Computed values

At the r²SCAN+D3(BJ)-ATM level, the $\mathrm{Se_{Br}}$ defect (site 1 of 4) in orthorhombic Br$_{4}$CsTl (P2$_{1}$2$_{1}$2$_{1}$, orthorhombic) (x_Se = 3.12%) shows a calculated largest gap near E$_{F}$ of 1.122 eV and a calculated gap between the highest occupied and lowest unoccupied levels of 1.122 eV. At the r²SCANh level, the $\mathrm{Hf_{Ag}}$ defect in chalcopyrite AgGaTe$_{2}$ (site fraction 1/8) (remark: doubtful: the moment doesn't fit the electron count, so bands are partly filled on this k-mesh) shows a calculated largest gap near E$_{F}$ of 0.782 eV, a calculated gap between the highest occupied and lowest unoccupied levels of 0.000 eV, a M$_{tot}$ per cell of 0.750 Bohr magnetons and a largest atomic spin magnetic moment of 0.449 Bohr magnetons. As measured, undoped AgGaTe2 (I-42d) has a band gap of 1.15 eV. According to DFT-PBEsol, Be substituting for Al (site 4 of 4) in Ga2Al4P3As3 (P3m1) (1 in 16) has a calculated largest gap near E$_{F}$ of 1.105 eV and a calculated gap between the highest occupied and lowest unoccupied levels of 0.000 eV. According to DD-RSH-CAM, rhombohedral AgCl (R3m, rhombohedral) has a calculated largest gap near E$_{F}$ of 4.412 eV and a calculated gap between the highest occupied and lowest unoccupied levels of 4.412 eV. Measurements on AgCl (Fm-3m) find a band gap of 3.3 eV (approximate). At the evGW@r²SCAN level, the $\mathrm{B_{Al}}$ defect (site 2 of 3) in monoclinic ordered In$_{0.5}$Al$_{0.5}$N (Cm, monoclinic) (site fraction 1/8) shows a calculated largest gap near E$_{F}$ of 2.521 eV and a calculated gap between the highest occupied and lowest unoccupied levels of 2.521 eV. In the lab, In0.5Al0.5N (alloy, wurtzite, P63mc) shows an optical gap of 2.56 eV (film, sputtered on sapphire, degenerate n-type 10^20-10^21 cm-3, Burstein-Moss shifted). At the MS1 level, the $\mathrm{Se_{O}}$ defect in cubic Mg$_{2}$O$_{4}$Si (Fd-3m, cubic) (site fraction 1/16) shows a calculated largest gap near E$_{F}$ of 2.874 eV and a calculated gap between the highest occupied and lowest unoccupied levels of 2.874 eV. Experimentally, undoped Mg2O4Si (forsterite, Pnma) has a band gap of 7.8 eV. According to DD-r²SCANH, the neutral $\mathrm{Va_{In}}$ defect in monoclinic In$_{2}$STe$_{2}$ (Cm, monoclinic) (simulation box of 35 atoms) (remark: doubtful: the cell, or its vacuum, may be too small for this result) has a calculated largest gap near E$_{F}$ of 1.215 eV and a calculated gap between the highest occupied and lowest unoccupied levels of 0.805 eV. According to r²SCAN+D3(BJ), rhombohedral ordered Ge$_{0.5}$Si$_{0.5}$C (R3m, rhombohedral) has a calculated largest gap near E$_{F}$ of 0.568 eV and a calculated gap between the highest occupied and lowest unoccupied levels of 0.568 eV. At the DFT (r2SCAN) level, the $\mathrm{Pb_{Sn}}$ defect in orthorhombic CdCu$_{2}$S$_{2}$Se$_{2}$Sn (Fmm2, orthorhombic) (site fraction 1/4) shows a calculated largest gap near E$_{F}$ of 0.383 eV and a calculated gap between the highest occupied and lowest unoccupied levels of 0.032 eV. At the hybrid DFT (HSE06) level, a neutral As vacancy (site 1 of 2) in Ga2Al2PAs3 (Amm2) (32-atom cell) (remark: doubtful: the run may have ended in a false, metastable or unconverged electronic or spin state) shows a calculated largest gap near E$_{F}$ of 0.516 eV, a M$_{tot}$ per cell of 0.000 Bohr magnetons and a largest atomic spin magnetic moment of 0.000 Bohr magnetons. According to DD-RSH-CAM, the $\mathrm{Re_{Cu}}$ defect in cuprite (Cu$_{2}$O) (site fraction 1/16) has a calculated largest gap near E$_{F}$ of 1.589 eV and a calculated gap between the highest occupied and lowest unoccupied levels of 1.589 eV. Experiment gives undoped Cu2O (Pn-3m) a band gap of 2.17 eV (300 K, direct). According to rSCAN, Hf substituting for Al (site 2 of 2) in SrAl4O7 (C2/c) (1 in 8) has a calculated largest gap near E$_{F}$ of 3.088 eV and a calculated gap between the highest occupied and lowest unoccupied levels of 0.321 eV. When SrAl4O7 (C2/c) is measured, the optical gap is 5.11 eV (powder, doped with 15% Dy3+, combustion synthesis, UV absorption).